First-principles data

potassium zirconium tungsten nitride (K₂ZrWN₄) (I4̄, #82) was studied in DFT-r2SCAN, where its heat of formation equals -0.99 eV per atom.
lanthanum gold antimonide (LaAuSb₂) (P4/nmm, #129) was studied in DFT-r2SCAN, where its heat of formation equals -0.87 eV per atom.
Within r2SCAN+U, cobalt iron vanadium oxide (CoFeVO₄) (Pm, #6) is found to have a heat of formation of -1.88 eV per atom.
lutetium chromium fluoride (Lu₃Cr₂F₁₅) (R3̄m, #166) was studied in r2SCAN+U, where its heat of formation equals -3.82 eV per atom.
chromium nickel hydride (CrNi₂H₂) (P3̄m1, #164) (without spin polarization) was studied in DFT-r2SCAN, where its heat of formation equals 0.10 eV per atom.
Within DFT-r2SCAN, lithium manganese titanium oxide (LiMn₂Ti₃O₈) (R3̄m, #166) is found to have a heat of formation of -2.82 eV per atom.
nickel iron niobium oxide (NiFe₂NbO₆) (R3, #146) was studied in DFT-r2SCAN, where its heat of formation equals -1.93 eV per atom.
Cu2GaAlSe4 (I-42m) was studied in DFT-r2SCAN, where its heat of formation equals -0.65 eV per atom.
mercury iron tungsten oxide (Hg₂FeWO₆) (P1̄, #2) was studied in r2SCAN+U, where its heat of formation equals -1.41 eV per atom.
FeMn₃SiAs (Pmm2, #25) was studied in DFT-r2SCAN, where its heat of formation equals -0.30 eV per atom.
ZnCo4SiO8 (Imm2) was studied in r2SCAN+U, where its heat of formation equals -1.63 eV per atom.
Within DFT-r2SCAN, lithium lanthanum phosphide (Li₃LaP₂) (P3̄m1, #164) is found to have a heat of formation of -1.16 eV per atom.
Within HSEsol, barium copper antimonide (BaCuSb) (P6₃/mmc, #194) is found to have a heat of formation of -0.87 eV per atom.
Within DFT-HSE06, Ca2LuF7 (Imm2) is found to have a heat of formation of -4.04 eV per atom.
Within DFT-r2SCAN, GdLuCu2Ge2 (P3m1) is found to have a heat of formation of -0.71 eV per atom.
HfCl₂F₂ (I4/mmm, #139) was studied in r2SCAN+rVV10, where its heat of formation equals -3.05 eV per atom.
Within DFT-r2SCAN, Y₂O₂Se (yttrium oxyselenide) (P3̄m1, #164) is found to have a heat of formation of -3.42 eV per atom.
Within DFT-HSE06, Li₂C₂O₄ (dilithium oxalate) (Pnnm, #58) is found to have a heat of formation of -1.67 eV per atom. Experimentally, Li2C2O4 (P21/c) has a formation enthalpy of -1375 kJ/mol (powder, 298.15 K, solution calorimetry).
Within r2SCAN+rVV10, Na2H4TeO6 (Fdd2) is found to have a heat of formation of -1.36 eV per atom.
Within DFT-PBE, WSBr₄ (tungsten sulfide tetrabromide) (P1̄, #2) is found to have a heat of formation of -0.51 eV per atom.
Within r2SCAN+U, CrAlSbO₆ (C2/m, #12) is found to have a heat of formation of -2.27 eV per atom.
Within DFT-r2SCAN, zinc beryllium oxide (ZnBe₅O₆) (Pmn2₁, #31) is found to have a heat of formation of -2.71 eV per atom.
Li₃Al intermetallic (Fm3̄m, #225) was studied in DFT-PBE, where its heat of formation equals -0.09 eV per atom.
NaLi2Sc3F12 (P3) was studied in DFT-r2SCAN, where its heat of formation equals -3.83 eV per atom.
Within r2SCAN+U, MnCrO₄H (P2₁, #4) is found to have a heat of formation of -1.85 eV per atom.
Within DFT-PBE, half-Heusler BiNiGd is found to have a heat of formation of -0.68 eV per atom.
Li2RhF7 (P42/m) was studied in DFT-PBE, where its heat of formation equals -2.03 eV per atom.
cesium rubidium chromium oxide (Cs₂RbCrO₄) (P2₁, #4) was studied in r2SCAN+U, where its heat of formation equals -1.98 eV per atom.
Ti5Sn3 (P63/mcm) was studied in DFT-r2SCAN, where its heat of formation equals -0.39 eV per atom.
barium beryllium aluminum oxide (Ba₂Be₂Al₂O₇) (R3̄m, #166) was studied in DFT-PBE, where its heat of formation equals -2.83 eV per atom.
CrB₃P₅ (P3m1, #156) was studied in DFT-r2SCAN, where its heat of formation equals -0.41 eV per atom.
Within DFT-PBE, Na2PtP2 (Cmcm) is found to have a heat of formation of -0.33 eV per atom.